DFT results

Compound & Symmetry & Theory & Bulk modulus K [GPa] & lab value \\
\hline
ScHfMnBe & F-43m & r²SCAN & 79 & - \\
PaMn2Ga2 & I4/mmm & r²SCAN & 99 & - \\
L12 ScAl3 & - & r²SCAN & 94 & bulk modulus = 91.5 GPa (L12 ordered cubic, 298 K) \\
Cu2Mn(PO4)2 & P1 & r²SCAN+U & 104 & - \\
Be15SiB2C6 & Imm2 & r²SCAN & 192 & - \\
Mn2CoAl & P4_2/mnm & r²SCAN & 110 & - \\
LiMn3Te4 & Pm-3m & r²SCAN & 53 & - \\
AlPO4 & Cc & r²SCAN & 47 & AlPO4 (phase not stated): bulk modulus = 36 GPa \\
Sc4Ru2CdZn & P4/mmm & r²SCAN+rVV10 & 111 & - \\
WBO4 & Amm2 & r²SCAN+U & 189 & - \\
SrMnO2 & Cmc2_1 & r²SCAN & 91 & - \\
VRe2Mn & Fm-3m & r²SCAN & 261 & - \\